Q: What does PBEsol0 give for cadmium mercury zinc selenide (Cd2HgZnSe4) in Cm, No. 8?
A: The calculated minimum direct band gap is 1.237 eV.

Task: estimate the HSE06@PBE result for InAl2SbAs2 in Imm2, No. 44.
Answer: calculated minimum direct band gap 0.908 eV

Q: What does PBE0 give for barium zirconium titanium oxide (Ba2ZrTiO6) in P4/mmm, No. 123 (under biaxial strain of +3% in the (110) plane)?
A: The calculated minimum direct band gap is 4.253 eV.

Task: estimate the HSE06@PBE result for Cs4SeS4 in P-43m, No. 215 (under biaxial strain of +1.5% in the (111) plane).
Answer: calculated minimum direct band gap 2.047 eV

When GaP0.5As0.5 (alloy, F-43m) is measured, the smallest direct gap is 2.04 eV (polycrystal, 1e+17 carriers per cm³, 300 K, electroreflectance).
Task: estimate the PW91 result for ordered GaP0.5As0.5 in P-4m2, No. 115.
Answer: calculated minimum direct band gap 0.790 eV

Task: estimate the revPBE+D3(BJ) result for BiSb3S2Te4 in Cm, No. 8 (ε_[100] = -0.8%, uniaxial) (remark: doubtful: the gap is so narrow that the bands may be crossed or inverted).
Answer: calculated minimum direct band gap 0.139 eV

Q: What does GW (G₀W₀@PBE) give for vacancy-ordered double perovskite potassium bromoplatinate in Fm-3m, No. 225?
A: The calculated minimum direct band gap is 2.591 eV.

Task: estimate the r²SCAN+D3(BJ) result for a 2D sheet of ordered In0.75Ga0.25Te.
Answer: calculated minimum direct band gap 1.608 eV

Task: estimate the DFT-PBEsol result for potassium copper titanium nitride (KCuTiN2) in P-4m2, No. 115 (cell parameters taken from RbCuTiN2).
Answer: calculated minimum direct band gap 1.194 eV

Task: estimate the PBE0@PBE result for delta-H3AlO3.
Answer: calculated minimum direct band gap 8.382 eV

Q: What does revPBE give for hafnium platinum sulfide (HfPtS4) in P2/m, No. 10?
A: The calculated minimum direct band gap is 0.957 eV.

In the lab, LiBr (rock salt, Fm-3m) shows a band gap of 7.6 eV (mostly low-temperature values).
Task: estimate the GLLB-SC result for lithium bromide in P63/mmc, No. 194.
Answer: calculated minimum direct band gap 8.261 eV

Task: estimate the RPBE result for Sr2GaSbO6 in Fm-3m (-1% biaxial strain in the (110) plane).
Answer: calculated minimum direct band gap 0.222 eV

Q: What does DFT-HSE06 give for a 2D sheet of BiSbSe3?
A: The calculated minimum direct band gap is 1.497 eV.

In experiments on CsBr (Pm-3m), the band gap is 7.3 eV.
Q: What does GW (G₀W₀@PBE) give for CsCl-type cesium bromide?
A: The calculated minimum direct band gap is 6.417 eV.

Experiment gives In0.5Al0.5N (alloy, wurtzite, P63mc) an optical gap of 2.56 eV (film, sputtered on sapphire, degenerate n-type 10^20-10^21 cm-3, Burstein-Moss shifted).
Task: estimate the DFT (LDA) result for ordered In0.5Al0.5N in Pmc21, No. 26.
Answer: calculated minimum direct band gap 1.399 eV

When unstrained HfSe2 (1T, P-3m1) is measured, the smallest direct gap is 2.02 eV (reflectivity).
Task: estimate the r²SCAN+rVV10 result for 1T-hafnium diselenide in P-3m1, No. 164 (ε_[11-20] = -1%, uniaxial).
Answer: calculated minimum direct band gap 1.680 eV

As measured, unstrained CsCdBr3 (P63/mmc) has an optical gap of 4.1 eV (experimental value quoted from earlier work).
Task: estimate the PBE0 result for hexagonal caesium cadmium bromide (ε_[0001] = +0.5%, uniaxial).
Answer: calculated minimum direct band gap 4.660 eV

Task: estimate the GW (G₀W₀@PBE) result for indium gallium phosphide (InGa2P3) in P3m1, No. 156 (under 8 GPa pressure).
Answer: calculated minimum direct band gap 1.971 eV

Q: What does TPSS give for GeSc2Se2Te2 in I-4m2, No. 119?
A: The calculated minimum direct band gap is 0.369 eV.

Task: estimate the r²SCAN+rVV10 result for ordered Hf0.75Zr0.25O2 in Amm2, No. 38.
Answer: calculated minimum direct band gap 4.995 eV

Task: estimate the DFT (LDA) result for In3AlO6 in R3 (+0.8% biaxial strain in the (0001) plane).
Answer: calculated minimum direct band gap 1.438 eV

Experimentally, TiO2 (anatase, I41/amd) has a smallest direct gap of 3.5 eV.
Task: estimate the DFT-HSE06 result for baddeleyite titania.
Answer: calculated minimum direct band gap 3.828 eV

Q: What does PW91 give for ScGaN2 in R-3m (+0.5% biaxial strain in the (0001) plane)?
A: The calculated minimum direct band gap is 2.570 eV.

Task: estimate the AM05 result for a sheet of PtS2 (on the lattice of PtSe2).
Answer: calculated minimum direct band gap 1.494 eV

Q: What does DFT-r2SCAN give for magnesium sulphide in P3m1, No. 156 (under biaxial strain of +1% in the (0001) plane)?
A: The calculated minimum direct band gap is 3.995 eV.

Task: estimate the DFT-PBEsol result for cesium thallium trichloride in Fm-3m, No. 225 ((001) in-plane biaxial strain of -3%, no out-of-plane cell relaxation).
Answer: calculated minimum direct band gap 1.079 eV

Task: estimate the DFT-PBEsol result for Zn2ZrSiO6 in R3, No. 146.
Answer: calculated minimum direct band gap 3.472 eV

Q: What does DFT-HSE06 give for CaMgZn4As4 in P2/m (+0.75% shear strain between [100] and [010])?
A: The calculated minimum direct band gap is 0.916 eV.

Task: estimate the PBEsol+D3(BJ) result for SiCO4 in P2, No. 3.
Answer: calculated minimum direct band gap 6.526 eV

As measured, SiC (3C, F-43m) has a smallest direct gap of 6.0 eV (298 K).
Q: What does AM05 give for 6H-silicon carbide (input structure: variant 1 in space group P63mc)?
A: The calculated minimum direct band gap is 3.010 eV.

Q: What does DFT-HSE06 give for zinc-blende tin carbide (remark: doubtful: the pseudopotential, basis or grid may have caused an error)?
A: The calculated minimum direct band gap is 2.596 eV.